Calculated properties

| Compound | Symmetry | experiment | Theory | Formation energy from the elements [eV atom⁻¹] |
|---|---|---|---|---|
| cesium perrhenate (CsReO4) | Pnma | formation enthalpy -1104 kJ/mol (evaluated thermochemical data) | r²SCAN | -2.1 |
| LiZnAlF6 | P-31c | - | PBE | -3.0 |
| CsTl4I5 | C2/m | - | PBE | -0.9 |
| lithium tetrahydroberyllate (Li2BeH4) | P21/c | - | r²SCAN | -0.3 |
| manganese orthoborate (Mn3(BO3)2) | R-3 | - | r²SCAN+U | -2.3 |
| ErPdPt2 | P4/mmm | - | PBE | -1.0 |
| orthorhombic palladium disulfide | - | formation enthalpy -81 kJ/mol, or -0.28 eV/atom (298 K, thermochemical tables) | r²SCAN+rVV10 | -0.3 |
| CsLuMnS3 | Cmcm | - | r²SCAN | -1.8 |
| barium tritelluride (BaTe3) | P-421m | - | r²SCAN | -1.1 |
| Tl3Mo2Cl9 | R3m | - | r²SCAN+U | -1.3 |
| Tm3Co4Ni3B2 | R3m | - | PBE | -0.5 |
| Ca2CrVO6 | P21/c | - | r²SCAN+U | -2.9 |
| FeCoSi | Pnma | - | r²SCAN | -0.3 |
| LaHSe | P63/mmc | - | r²SCAN | -1.8 |
| Mg2CoPd5B2 | P4/mbm | - | r²SCAN | -0.3 |
| Tl3Ge2F11 | P-1 | - | r²SCAN | -2.5 |